Formula & Space group & experiment & Theory & Band gap E_g neglecting spin-orbit coupling (r2SCAN) [eV] \\
\hline
Ba4BiPO & I4mm, No. 107 & - & r2SCAN meta-GGA & 0.87 \\
FrIBr6 & C2/m, No. 12 & - & r2SCAN meta-GGA & 1.16 \\
Al2(B3O7)(OH) & Pnma, No. 62 & - & r2SCAN meta-GGA & 6.19 \\
BiScO3 & P21/c, No. 14 & - & r2SCAN meta-GGA & 3.17 \\
KTa3O6(TeO3)2 & Pbcm, No. 57 & - & r2SCAN meta-GGA & 3.43 \\
Sr2(OH)2IBr & Cm, No. 8 & - & r2SCAN meta-GGA & 4.62 \\
trigonal GeSb4Te7 & - & GeSb4Te7 (amorphous): optical gap 0.5 eV (film, optical transmission) & r2SCAN meta-GGA & 0.32 \\
Suzuki-type Li6MgCl8 & - & - & r2SCAN meta-GGA & 6.96 \\
Tl4AtBr3 & Cmmm, No. 65 & - & r2SCAN meta-GGA & 2.05 \\
Na2LiVS4 & Pmn21 & - & r2SCAN meta-GGA & 1.48 \\
ordered Mg0.5Zn0.5Se & P-4m2, No. 115 & - & r2SCAN meta-GGA & 2.48 \\
RbLaO2 & P63/mmc, No. 194 & - & r2SCAN meta-GGA & 4.02 \\
Ca3Al2TiO8 & P21, No. 4 & - & r2SCAN meta-GGA & 3.56 \\
Cs4BrClF2 & P2/m & - & r2SCAN meta-GGA & 5.27 \\
K2RuONI5 & Pnma, No. 62 & - & r2SCAN meta-GGA & 1.58 \\
Cs3Sc3SnS8 & R-3m & - & r2SCAN meta-GGA & 0.85 \\
Ba8Bi4H2O & I4/mmm, No. 139 & - & r2SCAN meta-GGA & 0.86 \\
Lu4Zr3O12 & P-1, No. 2 & - & r2SCAN meta-GGA & 4.59 \\
Cs2Li2GeCl6 & C2/m, No. 12 & - & r2SCAN meta-GGA & 3.76 \\
CsCuZrS3 & Cmcm & band gap 1.42 eV (diffuse reflectance) & r2SCAN meta-GGA & 0.87 \\
C5H7FO4 & P21/c, No. 14 & - & r2SCAN meta-GGA & 5.27 \\
LiBaAlBi2 & I-4m2, No. 119 & - & r2SCAN meta-GGA & 0.30 \\
Sr2GeSe2S2 & P21/m & - & r2SCAN meta-GGA & 2.04 \\
KNa2SbF6 & R3, No. 146 & - & r2SCAN meta-GGA & 5.05 \\